Compound; Symmetry; Case; Method; Volume per atom [Å³/atom]; measured
Co3Ga2Ni3; Pmmm, no. 47; +2.4% biaxial strain in the (001) plane; PBEsol; 11.2; -
Cd2PbSe3; C2/c, no. 15; -; PBEsol; 24.1; -
Co12Mo2TaW; P-6m2, no. 187; -1% biaxial strain in the (0001) plane; r2SCAN; 11.3; -
hafnon (hafnium silicate); -; +1% uniaxial strain along [001]; PBEsol; 10.9; unstrained HfSiO4 (I41/amd): volume 10.73 Å³/atom (diffraction)
In6S7; P21/m; +1.6% uniaxial strain along [010]; r2SCAN; 23.6; unstrained In6S7 (P21/m): volume 22.86 Å³/atom (diffraction)
F6GeNaRb; P312, no. 149; -; PBEsol; 17.3; -
NiPSbZr2; P6_3/mmc, no. 194; +2.4% biaxial strain in the (0001) plane; PBEsol; 18.3; -
Hf2NbAl; Cmcm; -2% uniaxial strain along [001]; r2SCAN; 19.1; -
At2FLa; R3m, no. 160; -; HSE06+D3; 33.4; -
C6H4BrNO; P2_1, no. 4; at 3 GPa; optPBE-vdW; 10.3; C6H4BrNO (P21) at ambient pressure: volume 11.84 Å³/atom (100 K, diffraction)
VGe2; I4/mmm; -; r2SCAN; 14.5; -
HfRh5Y4; P4/mmm, no. 123; +1.5% uniaxial strain along [001]; PBEsol; 19.0; -
CuSe6Y3; P-1, no. 2; +1% uniaxial strain along [001]; LDA; 23.4; -
Co3Cu2Ni; P4mm, no. 99; -; r2SCAN; 11.0; -
AgHfPd; I4mm, no. 107; -1% uniaxial strain along [110]; r2SCAN; 17.4; -
Cd6Cu; R-3, no. 148; -; r2SCAN; 20.6; -
Co4PSi3Y2; P4mm, no. 99; +2% uniaxial strain along [110]; PET-OMat-S (machine-learned potential); 14.6; -
ordered Cd0.5Zn0.5S; P3m1, no. 156; -; Stillinger-Weber (force field); 22.1; -
AgZrPd2; P63/mmc; -; PBEsol; 17.5; -
Ba2Se3Sr2Te; Pmmm, no. 47; -2% biaxial strain in the (001) plane; SevenNet-0 (machine-learned potential); 35.2; -
TiPt2Se4Te2; Cm; -; BEEF-vdW; 25.4; -
In2La4O; I4/mmm, no. 139; -; mBEEF; 29.8; -
antimony oxybromide; P4/nmm, no. 129; -; r2SCAN+rVV10; 19.8; -
ordered Zr0.8Ti0.2N; R-3m, no. 166; -; r2SCAN; 11.6; -
CoCuTi4; P4/mmm, no. 123; -; MACE-MPA-0 (machine-learned potential); 15.0; -
Mo2Ti; P6_3/mmc, no. 194; -; PBEsol; 16.4; -
Ag8Bi2Sb; C2/m, no. 12; -; PBEsol; 20.7; -
CN; Pnnm, no. 58; -; LDA; 6.1; -
Ba7Li2O40P12Sn2; P-1, no. 2; -; MACE-MPA-0 (machine-learned potential); 15.4; -
As2F6H8Ti; P-3m1, no. 164; -; rev-vdW-DF2; 11.4; -
CaCuZn2Se4; I-42m; +2.4% uniaxial strain along [110]; PBEsol; 24.4; -
FeO6Sb2; P-31m, no. 162; P-31m order with 67% unlike pairs; r2SCAN; 11.7; -